crystal	space group	case	functional	remark	result	observed
La2Hf2SiO9	C2/m	with the lattice vectors of La2Ti2SiO9	r²SCAN	doubtful	direction-averaged hole mass mh (harmonic mean) 1.645 m0	-
KFeF6	R-3	-	RS-DDH	-	total magnetic moment per atom 0.38 μ_B/atom	-
TeOBr4	I4/m	-	B3PW91	-	calculated band gap 1.31 eV	-
La2ScInO6	P2_1/c	at 9 GPa	r2SCANh	-	calculated smallest valence-to-conduction band gap at the same k-point 5.587 eV	-
SnS	P63/mmc	at 1.5 GPa	GGA-PBEsol	-	DOS near EF (about ±0.2 eV) 0.220 states/eV per atom; ⟨vF⟩ 6.978 10⁵ m/s; enthalpy referenced to the rock salt (B1) polymorph 77.90 meV/atom	-
Sc2CoPb	P4/mmm	-	LDA	-	⟨vF⟩ 3.940 10⁵ m/s	-
LiN3	R-3m	-	r²SCAN	-	V/N 10.9 Å3/atom	-
full-Heusler MnFe2Si	-	-	BEEF-vdW	-	total magnetic moment per atom 0.75 μ_B/atom	saturation moment per atom 0.625 μB (isothermal magnetization at 100 K)
FeCoRuGe	R3m	-	GGA-PBEsol	doubtful	relative energy vs. the P3m1 ordering with 33% heteroatomic pairs 0.895 meV/atom	-
BaNiO3	P63mc	-	DD-PBE0	-	calculated band gap 2.90 eV	-
MnIr3Al2	P-3m1	at 20 GPa	vdW-DF-C09	-	calculated band gap 0.00 eV	-
AgSe2O5	C2/c	-	SevenNet-l3i5+D3(BJ) (machine-learned potential)	-	ΔEf -0.60 eV per atom	-